Simulation summary

Q: What does optPBE-vdW give for Na₄H₄TeSSe₂ in Cm?
A: The formation enthalpy is -0.60 eV atom⁻¹.

Task: estimate the GGA-PBEsol result for the Pd-Sn compound Pd₅Sn₇ in I4mm (uniaxially strained by -1.5% along [100]).
Answer: wavenumber of the lowest-lying optical phonon at the Brillouin zone centre (negative if imaginary) 55.71 1/cm

Q: What does r2SCAN+SOC give for the Ta-Ni-Al compound Ta₂NiAl₃ in R3̄m?
A: The average DOS within approximately ±0.2 eV of the Fermi level is 0.494 states/eV per atom.

Q: What does GGA-PBEsol give for the Ag-Al compound AgAl in P4/mmm?
A: The atomic volume is 16.2 A^3/atom.
When AgAl (R-3m) is measured, the volume is 17.18 Å³/atom (diffraction).

Q: What does optB88-vdW give for the Y-Ir-In compound Y₂Ir₂In in Immm (ε_biax = -1.5% in the (100) plane)?
A: The average DOS within approximately ±0.2 eV of the Fermi level is 0.684 states/eV per atom.

Task: estimate the GGA-PBEsol result for the Zr-Mo-Ru compound ZrMoRu in I4mm.
Answer: ρ0λ averaged over transport directions 11.23 10⁻¹⁶ Ω m², basal-plane resistivity scaling figure of merit (ρ0λ) 9.644 10⁻¹⁶ Ω m², ρ0 × λ (∥ c) 16.74 10⁻¹⁶ Ω m², VRH Poisson's ratio 0.366, longitudinal wave velocity of the polycrystalline aggregate 5.512 km s⁻¹ and transverse sound velocity vt of the polycrystalline aggregate 2.537 km s⁻¹

Task: estimate the HISS result for Ta3Hg in Pm-3n.
Answer: wavenumber of the lowest-lying optical phonon at the Brillouin zone centre (negative if imaginary) 56.28 1/cm

Q: What does PET-OMAD-S (machine-learned potential) give for CdBeSe₂ (cadmium beryllium selenide) in Cm?
A: The bulk modulus B0 is 61 GPa.

Task: estimate the HSE result for V₄ZnC₂S in P6̄m2.
Answer: formation enthalpy -0.67 eV atom⁻¹

Q: What does r2SCAN+D3(BJ) give for Mg₃Zn₃S₅Se in P3m1?
A: The mean high-frequency relative permittivity is 4.663, the n∞ (orientational average) is 2.159 and the birefringence (ne − no) is -0.041.

Q: What does r²SCAN give for Al6GaP3As4 in R3m?
A: The atomic volume is 21.8 A^3/atom.

Task: estimate the AM05 result for Al₃BN₂P₂ in P4̄m2.
Answer: atomic volume 12.8 A^3/atom

Q: What does GGA-PBEsol give for Sn₂GeSi₅ in P3m1 (ε_biax = -1.6% in the (0001) plane)?
A: The E_strain is 6.275 meV atom⁻¹ and the mean in-plane normal stress in the tension-positive convention is -2.671 GPa.

Q: What does GGA-PBEsol give for Sc₄GaAlN₆ (scandium gallium aluminum nitride) in Amm2?
A: The bulk modulus B0 is 211 GPa.

Q: What does r²SCAN give for BaCu2Si in Pmmn?
A: The formation enthalpy is -0.29 eV atom⁻¹.

Q: What does SCAN+rVV10 give for LuNi₂P₂ (lutetium nickel phosphide) in P3̄m1?
A: The atomic volume is 14.8 A^3/atom.